formula & symmetry & case & experimental value & method & remark & result \\
\hline
orthorhombic AlGa2N3 & No. 44 & (100) facet, slab thickness = 4.7 Å & - & DFT (r2SCAN) & - & surface formation energy 2.28 J m⁻² \\
lonsdaleite (carbon) & - & (10-11) facet, H-terminated 4.8 Å slab & - & DFT (r2SCAN) & doubtful: it includes the strain energy of another functional's geometry & excess energy per unit surface area vs. the bulk and free H2 molecules -0.948 J m⁻² \\
ScGa3C3 & P-6m2 & (11-20) surface, 6.9 Å film & - & DFT (LDA) & - & computed band gap Eg 0.30 eV \\
monoclinic ordered Hf0.5Zr0.5Cl4 & No. 3 & - & - & PET-OMat-S+D3(BJ) (machine-learned potential) & - & heat of formation -2.13 eV per atom \\
monoclinic AlIn2N6Sc3 & No. 12 & - & - & DFT-PBE & - & Debye characteristic temperature from elastic data 642.9 K \\
face-centered cubic iridium & - & - & shear modulus 210 GPa (fcc, 293 K), Young's modulus 524 GPa (annealed), C11 580 GPa (fcc, 298 K), C12 242 GPa (single crystal, 300 K), C44 256 GPa (single crystal, 300 K) & DFT (LDA) & - & near-Fermi-level density of states (DOS, window half-width ≈ 0.4 eV) 0.906 states/eV per atom; Voigt–Reuss–Hill shear modulus 232.6 GPa; modulus of elasticity (Hill average) 579.9 GPa; elastic modulus C11 614.3 GPa; elastic modulus C12 264.4 GPa; elastic modulus C44 281.5 GPa \\
baddeleyite-type NOTa & - & - & smallest direct gap 2.67 eV (powder, optical) & DFT-PBE & - & computed lowest direct bandgap 2.194 eV \\
1T-titanium(IV) sulfide & - & bismuth at the titanium position, (0001)-oriented, in-plane biaxial strain of +1%, 1 of 9 sites doped & - & DFT (LDA) & doubtful: it includes the strain energy of another functional's geometry & substitution energy E_sub 4.42 eV \\
CoNiAl2 & P4/mmm & (110) surface, 6.1 Å film & - & DFT-PBEsol & doubtful: it includes the strain energy of another functional's geometry & surface formation energy 2.05 J m⁻² \\
In3AlP3As & Pm & neutral In vacancy (site 1 of 3), 32-atom cell, from the pure elements & - & PBE+D3(BJ) & doubtful: it includes the strain energy of another functional's geometry & formation energy E_f 4.37 eV \\
A-type scandia & - & (0001) facet, slab thickness = 11.1 Å & - & DFT (r2SCAN) & - & surface formation energy 0.64 J m⁻² \\
monoclinic O8VW3 & No. 8 & - & - & PET-OMat-S (machine-learned potential) & doubtful: it relaxed to a cell whose proportions differ from the given one's by over 8% & Voigt–Reuss–Hill shear modulus 37.76 GPa; modulus of elasticity (Hill average) 104.6 GPa; Γ-point frequency of the computational cell's topmost phonon branch 933.5 cm⁻¹ \\
cubic O6PbSrTi2 & No. 225 & - & - & SevenNet-0 (machine-learned potential) & - & Voigt–Reuss–Hill shear modulus 91.58 GPa; modulus of elasticity (Hill average) 232.1 GPa; Γ-point frequency of the computational cell's topmost phonon branch 784.1 cm⁻¹; Poisson's ratio (Voigt–Reuss–Hill average) 0.267; polycrystalline longitudinal sound velocity 6.649 km/s; transverse acoustic velocity vT in polycrystalline form 3.749 km/s \\
Ni2GeSi & Pmc21 & - & - & DFT-PBE & - & cell parameter a 3.450 Å; b-axis lattice constant 5.731 Å; unit-cell edge length c 5.249 Å \\
orthorhombic Al2GaN3 & No. 36 & mercury at the gallium position, 1-in-4 replacement & - & LAK & doubtful & total magnetization of the cell 1 μ_B \\
Ni2SbPS6 & P31m & - & - & DFT (LDA) & - & maximum site-projected spin moment 0.307 μ_B \\